Crystal  Space group  System  Theory  Remark  Result  experiment
cubic perovskite MnRbF3  -  -3% biaxial strain in the (001) plane  BLYP+U  -  largest spin moment on one atom 4.617 μB  -
zinc-blende CdTe  F-43m  +1.2% uniaxial strain along [110]  GLLB-SC  -  hole mass (harmonic mean over directions) 0.203 m_e  unstrained CdTe (F-43m): hole mass = 0.72 m_e
Ni4Pt3CoSi8  Cm  -  r²SCAN+rVV10  -  volume 13 Å³/atom  -
calcite-type ScBO3  -  -  PET-OMAD-S (machine-learned potential)  -  volume 10 Å³/atom  volume = 9.93 Å³/atom (diffraction)
ZnCd2O3  P4mm  -  rev-vdW-DF2  -  density of states within about 0.4 eV of the Fermi level 0.085 states/eV per atom  -
ZrTiCl6  P-31m  -  r2SCAN meta-GGA  -  net magnetic moment 0.1 μB/atom  -
WSnO5  Pm  -  DFT (PBEsol)  -  lowest optical phonon at the zone centre (negative if imaginary) -104.4 cm⁻¹  -
Sn2CdMgO6  Cm  -1% uniaxial strain along [100]  r2SCAN meta-GGA  -  calculated band gap 1.8 eV  -
AlNbC2  P4/mmm  -  DFT (PBEsol)  -  elastic Debye temperature 797.1 K  -
NiHfO3  R-3  on the lattice of NiTiO3  AM05  doubtful  hole mass (harmonic mean over directions) 5.115 m_e  -
Ga2B3P5  Imm2  +1.2% uniaxial strain along [001]  DFT (PBEsol)  doubtful: the gap is so narrow that the bands may be inverted  mean electron effective mass 0.33 m_e  -
rock-salt PbSe  -  +2% uniaxial strain along [110]  DFT-LDA  without LO-TO splitting  highest zone-center phonon frequency 43 cm-1  unstrained PbSe (Fm-3m): zone-centre TO phonon = 44 cm⁻¹ (300 K)
Zn2MgSe3  Imm2  +3% uniaxial strain along [001]  DFT (PBEsol)  -  volume 24 Å³/atom  -
cubic perovskite TiLaO3  -  at 4 GPa  DFT (PBEsol)  -  lowest optical phonon at the zone centre (negative if imaginary) 91.94 cm⁻¹  -
InSc6N7  C2/m  -  SevenNet-0 (machine-learned potential)  without LO-TO splitting  highest zone-center phonon frequency 617 cm-1  -
TaNbP2  Imm2  +3% uniaxial strain along [010]  WC  -  volume 16 Å³/atom  -
Pb2ZnSe3  P3m1  -  rev-vdW-DF2  doubtful: it includes the strain energy of another functional's geometry  formation energy -0.4 eV/atom  -
Al3Ga3P2N4  Cm  -  PET-OMat-S (machine-learned potential)  -  bulk modulus 133 GPa  -
NiCo2Si6  I4/mmm  -1% uniaxial strain along [100]  DFT-LDA  -  calculated band gap 0.0 eV  -
1T-TiSe2  P-3m1  -  PBE+D3(BJ)  -  lattice constant a 3.481 Å; lattice constant c 5.857 Å; density 5.559 g/cm³; mean distance to the nearest neighbour 2.541 Å  a = 3.536, c = 6.021 Å (powder X-ray diffraction), density = 5.26 g/cm³ (hexagonal)
ordered NiSi0.25Ge0.75  Cm  -0.8% uniaxial strain along [100]  PET-OMat-S (machine-learned potential)  -  volume 13 Å³/atom  -
ordered Hf0.2Zr0.8Se2  I4/m  -  SevenNet-0 (machine-learned potential)  -  elastic constant C44 11.69 GPa  -
V2Ta2Sr5O15  P-3m1  -  PBE+U  -  lattice constant a 5.594 Å; lattice constant c 11.50 Å  -
FeNbO2S2  Pm  at 8 GPa  DFT (PBEsol)  -  density of states within about 0.2 eV of the Fermi level 0.364 states/eV per atom; spin polarisation near the Fermi level -95.82 %; largest spin moment on one atom 0.914 μB  -